(001) TlMnCl$_{3}$ surface (Pnma), slab thickness = 21.7 Å | DFT-PBEsol | magnetic moment 1.00 Bohr magnetons per atom
MgCoCuO$_{4}$ (Imma), neutral Co vacancy defect (v$_\text{Co}$), supercell of 28 atoms | DFT-HSE06 | total spin moment m$_{s}$ of the cell 11 μB
HfRh$_{6}$Ga (P4/mmm), neutral antisite Rh on the Hf sublattice (Rh$_\text{Hf}$), supercell size: 32 atoms, reference: pure elements | DFT-r2SCAN | ΔE$_{f}$ 3.27 eV
BaRu$_{2}$Ge$_{2}$ (Fddd) | r²SCAN+SOC (remark: doubtful: it includes the strain energy of another functional's geometry) | ΔH$_{f}$ -0.54 eV/atom
rock-salt ScS (Fm-3m), Se substituting for S, 12.5% Se | DFT-PBEsol | density of states within about 0.4 eV of the Fermi energy 0.495 states/eV per atom
ScTi3 (Pmmn) | DFT (LDA) (remark: doubtful: it includes the strain energy of another functional's geometry) | ΔH$_{f}$ 0.07 eV/atom
In$_{3}$Ga$_{2}$Te$_{5}$ (C2/m) | MACE-MPA-0 (machine-learned potential) | bulk modulus K 39 GPa
La3Ti4O12 (Amm2) | DFT-r2SCAN | cell length a 7.775 Å | b lattice parameter 7.729 Å | lattice parameter c 7.837 Å
antiferrodistortive SrTiO$_{3}$, Cl substitutional on O (Cl$_\text{O}$) (4-fold site), substituted fraction x = 1/24 | DFT-HSE06 | calculated largest spacing between adjacent energy levels near the Fermi level 3.426 eV | calculated E$_{gap}$ (HOMO-LUMO) 0.000 eV; vs experiment: undoped SrTiO3 (perovskite, I4/mcm): band gap 3.22 eV (single crystal, 8 K, photoluminescence)
FrNbOBr$_{4}$ (C2), neutral Br vacancy defect (v$_\text{Br}$) (site 1 of 2), supercell size: 35 atoms, reference: pure elements | DFT-PBEsol | ΔE$_{f}$ 2.10 eV
Ag8Sb (I4/mmm), (100) surface, 17.4 Å film | PET-OMat-S (machine-learned potential) | specific surface energy 0.79 J m-2
Cs2PdBi2 (Cmcm) | DFT-HSE06 | cell length a 7.892 Å | b lattice parameter 15.23 Å | lattice parameter c 7.054 Å | ρ 6.193 g/cc | mean nearest-neighbor separation 3.138 Å | separation of the closest pair of atoms 2.751 Å
(100) MgY$_{2}$Cu$_{2}$ surface (P4/mbm), slab thickness = 3.8 Å | DFT-HSE06 | workfunction 3.00 eV
Sn$_{3}$S$_{4}$Se$_{2}$ (R3) | MACE-MPA-0+D3(BJ) (machine-learned potential) | Voigt–Reuss–Hill shear modulus 22.58 GPa | polycrystalline Young's modulus (Hill) 56.00 GPa | single-crystal elastic constant C11 122.4 GPa | single-crystal elastic constant C12 41.78 GPa | single-crystal elastic constant C13 9.92 GPa | single-crystal elastic constant C33 32.81 GPa
MgAu3Cu (C2/c), neutral Mg vacancy, 30-atom cell, from the pure elements | DFT-r2SCAN | ΔE$_{f}$ 1.83 eV
(001) FeAs$_{4}$ surface (C2/m), slab thickness = 9.3 Å | HSE12s (remark: doubtful: it includes the strain energy of another functional's geometry) | specific surface energy 1.86 J m-2
ScHfN (P3m1), neutral Hf-on-Sc antisite, 27-atom cell, from the pure elements | PET-OMAD-S (machine-learned potential) | ΔE$_{f}$ 0.09 eV
YScAgZn (F$\bar{4}$3m) | DFT-r2SCAN | cell length a 6.994 Å | ρ 5.963 g/cc | mean nearest-neighbor separation 3.028 Å | separation of the closest pair of atoms 3.028 Å
(100) Au$_{8}$Al surface (C2/m), slab thickness = 13.2 Å | DFT-r2SCAN | density of states within about 0.2 eV of the Fermi energy 0.280 states/eV per atom
Sn3Pt2S10 (C2/m), Cl substituting for S (site 1 of 5), 1 in 30 | r²SCAN+D3(BJ) | substitution energy E$_{sub}$ 0.17 eV
K$_{2}$PdF$_{4}$ (P4/mmm), Cl substitutional on F (Cl$_\text{F}$), substituted fraction x = 1/16 | mBEEF | calculated largest spacing between adjacent energy levels near the Fermi level 1.899 eV | calculated E$_{gap}$ (HOMO-LUMO) 1.899 eV
BaTi$_{4}$S$_{8}$ (R$\bar{3}$m) | DFT-PBEsol | bulk modulus K 46 GPa
tetragonal Cu$_{3}$AsS$_{4}$, Te substitutional on Cu (Te$_\text{Cu}$) (site 1 of 2), substituted fraction x = 1/12 | DFT-PBEsol | density of states within about 0.4 eV of the Fermi energy 0.366 states/eV per atom
(110) Cu$_{2}$HgSiS$_{2}$Se$_{2}$ surface (Fmm2), slab thickness = 5.6 Å | DFT-HSE06 | E$_{vac}$ − E$_{VBM}$ 6.46 eV
BaRh$_{2}$In$_{9}$ (P6/mmm), Hg substitutional on In (Hg$_\text{In}$) (10-fold site), substituted fraction x = 1/18 | PET-OMat-S (machine-learned potential) | substitution energy E$_{sub}$ 0.06 eV
(100) Cs$_{2}$AuBr$_{7}$ surface (I4/mmm), slab thickness = 4.0 Å | DFT-HSE06 | E$_{vac}$ − E$_{CBM}$ 4.77 eV
MgVO$_{3}$ (Cmcm), Ge substitutional on Mg (Ge$_\text{Mg}$), substituted fraction x = 1/8 | DFT-r2SCAN | substitution energy E$_{sub}$ 4.87 eV
TaMoN (P4/nmm) | r²SCAN+rVV10 | density of states within about 0.4 eV of the Fermi energy 0.269 states/eV per atom
CaIn2Te2S2 (C2) | GAM | conduction-band effective mass 0.49 m₀
Al$_{8}$P$_{2}$As$_{3}$Sb$_{3}$ (Cm), neutral As vacancy defect (v$_\text{As}$) (site 2 of 3), supercell of 32 atoms | DFT-HSE06 (remark: doubtful) | total spin moment m$_{s}$ of the cell 0.500 μB | largest single-site spin moment (m$_{max}$) 0.050 μB
RhPd$_{2}$In$_{4}$ (I4/mmm), neutral Pd vacancy defect (v$_\text{Pd}$), supercell of 28 atoms | vdW-DF3-opt2 | density of states within about 0.4 eV of the Fermi energy 0.512 states/eV per atom
Mn$_{2}$IrPtSn$_{2}$ (P$\bar{4}$m2) | DFT-HSE06 (remark: doubtful) | magnetic moment 1.43 Bohr magnetons per atom; vs experiment: MnPt0.5Ir0.5Sn (alloy, cubic half-Heusler, F-43m): saturation moment per atom 0.9267 μB (5 K, SQUID-VSM isothermal magnetisation)